Computed values

We ran PW91 on a sheet of HfTe2 (remark: without LO-TO splitting) and found that its highest-frequency Γ mode without LO–TO splitting is 176 cm⁻¹.
We ran HSE on chalcopyrite CuInSe2 [I-42d, No. 122] (under uniaxial strain of +0.8% in the [110] direction) and found that its computed minimum direct band gap is 0.743 eV. Measurements on unstrained CuInSe2 (I-42d) find a band gap of 1.0 eV.
When Ta2O5 [Pmmn] (+1% biaxial strain in the (100) plane) is calculated with GGA-PBEsol, the computed band gap E_g is 2.29 eV. Measurements on unstrained Ta2O5 (phase not stated) find a band gap of 4.0 eV (approximate).
When NiVN2Br2 [P-6m2, No. 187] is calculated with rev-vdW-DF2, the mean atomic volume is 16.3 Å3/atom.
When TiVO4 [Cmmm, No. 65] (+4.5% axial strain along [001] at fixed cross-section) is calculated with GGA-PBE, the ⟨d_NN⟩ is 1.974 angstrom, the min. Ti–1NN distance is 1.987 angstrom and the maximum distance from Ti to its first-shell neighbors is 2.037 angstrom.
We ran DFT-LDA on ordered Sn0.25Si0.75O2 [P3, No. 143] and found that its computed minimum direct band gap is 3.454 eV.
We ran PET-OMat-S (machine-learned potential) on BaSrZr2O6 [P4/mmm, No. 123] (under 4.5 GPa pressure) and found that its mean atomic volume is 14.4 Å3/atom.
When GeBi2Sb2Te7 [P3m1] is calculated with AM05 (remark: doubtful: it includes the strain energy of another functional's geometry), the ΔE_f is -0.15 eV per atom.
When CaCO3 [P321, No. 150] is calculated with GGA-PBEsol, the ΔE_f is -2.35 eV per atom. In the lab, CaCO3 (calcite, R-3c) shows a formation enthalpy of -1206.9 kJ/mol (298 K).
When TiAlN [P31m, No. 157] is calculated with DFT-LDA (remark: doubtful: it includes the strain energy of another functional's geometry), the ΔE_f is -1.00 eV per atom.
When In2GaAlN4 [I-4, No. 82] (strained +3% in shear between [100] and [001]) is calculated with HSE06@PBE, the computed minimum direct band gap is 1.966 eV.
When Cu2GaInO4 [P-3m1, No. 164] is calculated with MACE-MPA-0 (machine-learned potential) (remark: without LO-TO splitting), the highest-frequency Γ mode without LO–TO splitting is 658 cm⁻¹.
When PdNi3Si4 [Pm, No. 6] (+2% axial strain along [001] at fixed cross-section) is calculated with GGA-PBEsol, the computed band gap E_g is 0.00 eV.
When W3MoS4Se4 [Cm, No. 8] ((100)-plane biaxial strain: -0.8%) is calculated with PBE+D3(BJ), the hole effective mass (harmonic mean over directions) is 0.825 mₑ, the E_strain is 2.093 meV/atom and the average in-plane normal stress (+ tensile, − compressive) is -2.143 GPa.
We ran r²SCAN on LiF [Fm-3m, No. 225] (under 10 GPa pressure) and found that its mean atomic volume is 7.1 Å3/atom. In the lab, LiF (Fm-3m) at ambient pressure shows a volume of 8.17 Å³/atom (diffraction).
We ran PET-MAD-S 1.6 (machine-learned potential) on ZrO2 [P4_2/nmc, No. 137] and found that its lowest optical-branch frequency at the BZ center (negative for an imaginary mode) is 68.07 cm⁻¹.
When GaYN2 [P3m1] is calculated with GGA-PBE, the C33 is 172.5 GPa, the C44 is 31.17 GPa, the polycrystalline Poisson's ratio ν (Hill average) is 0.356, the polycrystalline longitudinal sound velocity is 5.741 km s⁻¹, the isotropic aggregate V_S is 2.711 km s⁻¹ and the Debye temperature (elastic) is 367.1 K.
When NbV2Si6 [C222, No. 21] is calculated with BLYP, the DOS within ~0.2 eV of E_F is 0.510 states/eV per atom.
When V2NbN3 [P-6, No. 174] ((0001)-plane biaxial strain: +0.75%) is calculated with PET-OMAD-S (machine-learned potential), the E_strain is 2.010 meV/atom and the average in-plane normal stress (+ tensile, − compressive) is 4.399 GPa.
We ran AM05 on TiV2NbO8 [Cmm2] (-2% uniaxial strain along [001]) and found that its net spin moment is 0.25 μB per atom.
We ran GGA-PBEsol on ordered Ta0.5Nb0.5C [Cm, No. 8] and found that its DOS within ~0.4 eV of E_F is 0.332 states/eV per atom.
We ran PET-MAD-S 1.6 (machine-learned potential) on PtCu3 [Pm-3m, No. 221] and found that its bulk modulus K is 172 GPa.
We ran GGA-PBEsol on wurtzite AlN [P63mc] (+1.5% shear strain between [0001] and [1-100]) and found that its low-frequency dielectric constant is 8.6. In experiments on unstrained AlN (wurtzite, P63mc), the static permittivity is 8.5 (300 K).
We ran RPBE on BaMnSn2 [I4/mmm] and found that its DOS within ~0.2 eV of E_F is 0.793 states/eV per atom and its maximum local spin moment is 3.768 Bohr magnetons.